Calculated properties

Calculations on V2HfMoSe8 (space group Cmmm) with LDA yield a magnetic moment of 0.14 μ_B/atom.
Calculations on quaternary Heusler MnCoNiSn with r²SCAN yield a magnetic moment of 1.49 μ_B/atom. Experiment gives it a saturation moment per atom of 1.2 μB (5 K, magnetisation isotherm to 50 kOe).